AlSb / PBE / volume 30 Å³ per atom; vs experiment: volume = 28.86 Å³/atom (diffraction)
orthorhombic FeCo3 (Pmmm, no. 47), under uniaxial strain of +2% in the [010] direction / PET-OMat-S (machine-learned potential) / volume 11 Å³ per atom
orthorhombic Ti2NbVSi4 (Pmmm, no. 47) / PBEsol / volume 14 Å³ per atom
In2PAs (Cm), +1.6% biaxial strain in the (001) plane / GFN1-xTB (tight binding) / volume 28 Å³ per atom
BiSbTe2 (P3m1) / PBE+D3(BJ) / volume 33 Å³ per atom
monoclinic SnGeSi4N8 (Pm, no. 6), (001) plane strained biaxially by -1.5% / GFN1-xTB (tight binding) / volume 11 Å³ per atom
ZrTi3O8 (Pm) / PBEsol / volume 18 Å³ per atom
hexagonal Na3Bi (P6_3/mmc, no. 194) / PET-OMat-S (machine-learned potential) / volume 32 Å³ per atom